Calculated properties

compound  symmetry  case  theory  remark  result  experimental value
boron iodide  P6<sub>3</sub>/m  at 2 GPa  vdW-DF-C09  without LO-TO splitting  highest zone-center phonon 681 cm-1  -
Al<sub>4</sub>NiPtRh<sub>2</sub>  R-3m  +3% shear strain between [1-100] and [0001]  HSEsol  -  density of states within about 0.2 eV of the Fermi level 0.320 states/eV per atom; energy relative to the unstrained cell -4.042 meV/atom; shear stress -1.917 GPa  -
perovskite KZnF3  Pm-3m  -  DFT-LDA  -  theoretical smallest direct gap 5.954 eV  -
Ge<sub>2</sub>MgO<sub>6</sub>Ru  C2/m  -  DFT (PBEsol)  -  elastic Debye temperature 481.1 K  -
ordered Hf<sub>0.5</sub>Zr<sub>0.5</sub>PS  Imm2  -  PET-MAD-S 1.6 (machine-learned potential)  -  volume 18.0 Å³/atom  -
Hf2PtSe4Te2  Cm  -  r2SCAN+D3(BJ)  -  lattice constant a 19.15 Å; lattice constant b 3.820 Å; lattice constant c 6.338 Å; density 8.047 g/cm³; mean distance to the nearest neighbour 2.624 Å; β of the conventional cell 91.30 °  -
Mg<sub>2</sub>O<sub>2</sub>S<sub>2</sub>Zr  Cm  -  DFT (r2SCAN)  -  density 3.173 g/cm³; mean distance to the nearest neighbour 2.122 Å; lattice constant a 12.93 Å; lattice constant b 3.552 Å; lattice constant c 5.578 Å; β of the conventional cell 105.4 °  -
RbSr3ZnPAs2  Pmm2  -  PET-OMAD-S (machine-learned potential)  -  formation energy -0.63 eV/atom  -
Au<sub>2</sub>CuSn  Pm  -  DFT (PBEsol)  without LO-TO splitting  highest zone-center phonon 197 cm-1  -
GePRu<sub>2</sub>Sr  I4mm  -  DFT (r2SCAN)  -  lattice constant a 4.169 Å; lattice constant c 10.62 Å; density 7.077 g/cm³; mean distance to the nearest neighbour 2.534 Å; mean distance from P to its 4 nearest neighbours 2.311 Å  -
mercuric sulfide  R3m  -  AM05  -  volume 25.7 Å³/atom  HgS (F-43m): volume = 25.05 Å³/atom (diffraction)
Rb2NaRhF6  Fm-3m  -  DFT (r2SCAN)  without LO-TO splitting  highest zone-center phonon 547 cm-1  -
Ge<sub>2</sub>InSbSe<sub>5</sub>  R3m  -  rVV10  -  elastic constant C44 8.07 GPa; Poisson's ratio (Hill average) 0.344  -
NaCl-type chromium monocarbide  -  -  PET-OMat-S (machine-learned potential)  without LO-TO splitting  highest zone-center phonon 419 cm-1  -
ordered Sn<sub>0.5</sub>Si<sub>0.5</sub>O<sub>2</sub>  P6<sub>3</sub>  -  DFT (PBEsol)  -  formation energy -2.06 eV/atom  -
ordered Cd<sub>0.25</sub>Hg<sub>0.75</sub>Se<sub>0.25</sub>Te<sub>0.75</sub>  R3m  -  PET-MAD-S 1.6 (machine-learned potential)  -  shear modulus (Hill average) 11.23 GPa; Young's modulus (Hill average) 30.81 GPa; elastic constant C11 60.87 GPa; elastic constant C12 31.90 GPa; elastic constant C13 27.46 GPa; elastic constant C33 66.56 GPa  -
Na2CaO2  P-3m1  -  WC  -  formation energy -1.89 eV/atom  -
ordered In<sub>0.25</sub>Ga<sub>0.75</sub>P<sub>0.75</sub>Sb<sub>0.25</sub>  R3m  -  DFT-LDA  doubtful: it includes the strain energy of another functional's geometry  formation energy -0.22 eV/atom  -
Ga3AlAsSb3  P3m1  -  DFT (PBEsol)  -  elastic Debye temperature 269.0 K  -
CdCo<sub>2</sub>P<sub>2</sub>  I4/mmm  -0.75% biaxial strain in the (100) plane  optB88-vdW  -  volume 13.6 Å³/atom  -
CLu<sub>2</sub>N<sub>2</sub>O<sub>2</sub>  P6<sub>3</sub>/mmc  on the lattice of Y2CN2O2  DD-RSH-CAM  -  theoretical band gap 6.14 eV  -
CaGa2B2O7  R32  at 2 GPa  DFT (r2SCAN)  -  volume 13.5 Å³/atom  -
Ag<sub>2</sub>InY  Fm-3m  -  hybrid DFT (HSE06)  -  volume 21.2 Å³/atom  volume = 20.66 Å³/atom (diffraction)
AgGaZr  Amm2  -  DFT (r2SCAN)  -  theoretical band gap 0.00 eV  -